Calculated properties

rutile tin(IV) oxide
functional: BLYP
remark: the highest of several in any direction
LO phonon at Γ: 651 cm⁻¹

kosmochlor (NaCrSi2O6)
functional: revPBE+D3
theoretical band gap: 2.2 eV

Ba8Sn4S15 (Pca2_1)
functional: r2SCAN+rVV10
theoretical band gap: 2.3 eV
measured: band gap 2.31 eV (orthorhombic)

B1 silver monochloride
functional: revTPSS
lattice constant a: 5.527 Å
measured: a = 5.55 Å (cubic)

CrB-type NbB (Cmcm)
functional: optB88-vdW
volume: 12 Å³ per atom
measured: volume 11.39 Å³/atom (diffraction)

stibnite diantimony trisulfide
functional: r²SCAN
remark: the highest of several in any direction
LO phonon at Γ: 350 cm⁻¹

dinickel orthosilicate (Ni2SiO4) (Fd-3m)
functional: r2SCANh
bulk modulus: 232 GPa
measured: bulk modulus 226 GPa (spinel, single crystal, 298 K, adiabatic)

KF (Fm-3m)
functional: HSEsol
isotropic shear modulus: 18.9 GPa
isotropic Young's modulus: 48.1 GPa
isotropic Poisson's ratio: 0.271
elastic constant C11: 74.1 GPa
elastic constant C12: 15.5 GPa
elastic constant C13: 15.5 GPa
measured: shear modulus 16.41 GPa (rock salt, 300 K, Hill average of single-crystal constants, ultrasonic pulse), Young's modulus 41 GPa, Poisson's ratio 0.28, C11 64.8 GPa (single crystal, 300 K), C12 14.6 GPa (NaCl structure, single crystal, 298 K, adiabatic, ultrasonic)

rock-salt lithium chloride
functional: HSEsol
TO phonon at Γ: 204 cm⁻¹
measured: zone-centre TO phonon 191 cm⁻¹ (infrared reflectivity oscillator fit)

YGa2 (P6/mmm)
functional: BLYP
volume: 22 Å³ per atom
measured: volume 21.10 Å³/atom (diffraction)

Ba2HgS5 (Pnma), on the r2SCAN+rVV10 structure
functional: HSE
theoretical band gap: 2.7 eV

3R-copper(I) chromite
functional: HSEsol
remark: the highest of several in any direction
LO phonon at Γ: 799 cm⁻¹

Cr2GaC (P63/mmc)
functional: PBE+D3
elastic constant C33: 349 GPa
elastic constant C44: 142 GPa
elastic constant C66: 129 GPa

Pd2In3 (P-3m1)
functional: rev-vdW-DF2
volume: 20 Å³ per atom

Mg7Si4O14(OH)2 (C2)
functional: HSE06+D3
theoretical band gap: 6.7 eV

hexaindium heptasulfide (In6S7) (P2_1/m), structure from r2SCAN relaxation
functional: HSE06 with spin-orbit coupling
theoretical band gap: 0.8 eV
measured: band gap 0.75 eV (intrinsic dark conductivity)

Ba4Ru3O10 (Cmce)
functional: LDA
magnetic moment: 0.0 μB per atom

B2 HfRh
functional: r2SCAN+D4
spin moment of Rh: 0.00 μB

rhombohedral dibismuth triselenide
functional: vdW-DF3-opt2
longitudinal speed of sound: 3.00 km/s
transverse speed of sound: 1.74 km/s
Debye temperature: 181 K
measured: Debye temperature 182 K (0 K)

α-iron tetraphosphide
functional: r2SCAN+D3
lattice constant a: 4.590 Å
lattice constant b: 13.570 Å
lattice constant c: 6.957 Å
cell angle β: 101.56 degrees

Bi2Hg3S2Cl8 (C2/m)
functional: r²SCAN
lattice constant a: 13.111 Å
lattice constant b: 7.505 Å
lattice constant c: 9.388 Å
cell angle β: 117.16 degrees
measured: a = 12.938, b = 7.383, c = 9.261 Å (on the paper's own axes)

tantalum nickel sulfide (Ta2NiS5) (Cmcm), geometry optimized at the r²SCAN+rVV10 level
functional: HSE
theoretical band gap: 0.4 eV
measured: band gap 0.3 eV (single crystal, 15 K, electronic Raman scattering)

osbornite (titanium(III) nitride)
functional: LAK
isotropic shear modulus: 196 GPa
isotropic Young's modulus: 479 GPa
isotropic Poisson's ratio: 0.223
elastic constant C11: 602 GPa
elastic constant C12: 131 GPa
elastic constant C13: 131 GPa
measured: shear modulus 210 GPa (polycrystal, 298 K), Young's modulus 450 GPa (298 K), Poisson's ratio 0.23 (298 K), C11 625 GPa (cubic), C12 165 GPa (cubic)

LiCa3OsO6 (R-3c)
functional: r2SCAN+rVV10
longitudinal speed of sound: 6.22 km/s
transverse speed of sound: 3.51 km/s
Debye temperature: 508 K

Mo2S3 (P21/m)
functional: HSEsol
formation energy: -0.8 eV per atom
measured: formation enthalpy -387 kJ/mol (298 K)

kagome Fe3Sn2
functional: GGA-PBE
magnetic moment: 1.2 μB per atom
measured: net moment 1.18 μB/atom (roughly, at 5 K)

NaV2O4 (C2/c)
functional: LDA
lattice constant a: 11.716 Å
lattice constant b: 5.502 Å
lattice constant c: 4.793 Å
cell angle β: 105.99 degrees

ZrGeTe4 (Cmc2_1)
functional: r2SCANh
theoretical band gap: 1.0 eV
measured: optical gap 0.5 eV (roughly, an indirect gap, at room temperature, from a Tauc plot, on bulk flakes)

Sr2Bi2O5 (Pnma)
functional: r²SCAN
volume: 19 Å³ per atom

Ag2PdO2 (Immm), structure from r2SCAN relaxation
functional: PBEsol+DMFT at 600 K, paramagnetic
theoretical band gap: 0.3 eV

demicheleite-(Cl) (BiSCl) (Pnma)
functional: SCAN
formation energy: -0.7 eV per atom
measured: formation enthalpy -208 kJ/mol, or -0.717 eV per atom (give or take 0.023, at 298 K, from decomposition pressures)

monoclinic lead(II) chromate
functional: vdW-DF-cx
bulk modulus: 50 GPa
measured: bulk modulus 57 GPa (powder, 295 K, X-ray diffraction in a diamond cell)